Calculated properties

tetragonal tetratantalum hafnium pentacarbide [I4/m, #87]; DFT (r2SCAN); mass per unit volume 14.10 g/cm³; formation energy with respect to competing phases 3 meV per atom; atomisation energy per atom 8.41 eV/atom; density of states at the Fermi energy 0.28 per eV per atom
hexagonal Pa2PtAl3 intermetallic [P63/mmc, #194]; DFT (r2SCAN); mass per unit volume 10.81 g/cm³; formation energy with respect to competing phases -23 meV per atom; atomisation energy per atom 5.54 eV/atom; density of states at the Fermi energy 0.93 per eV per atom
triclinic AgCoPO4 [P-1, #2]; r2SCAN+U; volume per atom 11.7 Å3/atom; vs observed: volume = 11.54 Å³/atom (diffraction)
triclinic Ti2Ta4Nb5 intermetallic [P-1, #2], (01-4)-oriented surface; DFT (r2SCAN); work function Φ 4.66 eV